Simulation summary

rock-salt HfN in Fm-3m, (001) surface, 13.6 Å film | DFT-PBEsol | E_vac − E_F 2.3 eV; vs observed: HfN (Fm-3m): work function 3.7 eV
trigonal C3NbTaTi in P3m1, vanadium substituting for Ta, 1 of 4 replaced | DFT (LDA) | substitutional energy 0.7 eV
AlPb in C2/m, (100) surface, 5.3 Å film | DFT-PBE | density of electronic states g(E) within roughly 0.2 eV on either side of the Fermi level 0.562 states/eV per atom
cubic Fe in Fm-3m, (110) surface plane, 12.0-Å-thick slab | DFT-PBE (remark: doubtful: it includes the strain energy of another functional's geometry) | surface energy 3.2 J/m2; vs observed: Fe (phase not stated): mean surface energy 2 J/m² (high temperature, creep of wires)
trigonal Ag2CuIn in P3m1, (11-20) surface plane, 7.4-Å-thick slab | DFT-r2SCAN (remark: doubtful) | density of electronic states g(E) within roughly 0.2 eV on either side of the Fermi level 0.333 states/eV per atom
ZrVC2 in R-3m, (11-20) surface, 4.7 Å film | DFT-PBEsol | surface energy 3.2 J/m2
orthorhombic GeSc2Se2Te2 in Imm2, (010) surface plane, 8.5-Å-thick slab | PET-OMat-S (machine-learned potential) | surface energy 0.2 J/m2
cubic Si2Sr in P4132, (001) surface plane, 8.1-Å-thick slab | DFT-PBEsol | computed energy band gap 0.0 eV; vs observed: bulk Si2Sr (P4332): band gap 0.04 eV (polycrystal, electrical transport)
trigonal AlCNbTi in P-3m1 | DFT-PBE | cell parameter a 3.091 Å | unit-cell parameter c 13.87 Å
monoclinic ordered WS1.5Se0.5 in Cm, 2D sheet, 1-layer | DFT-PBE (remark: doubtful) | ionization energy 5.7 eV
rhombohedral C4HfNb3 in R-3m, Y_Hf defect, 1 of 4 replaced | DFT-r2SCAN | substitutional energy 1.6 eV
alpha-GaHO2, (010) surface plane, 6.0-Å-thick slab | DFT-PBE (remark: doubtful: it includes the strain energy of another functional's geometry) | surface energy 1.2 J/m2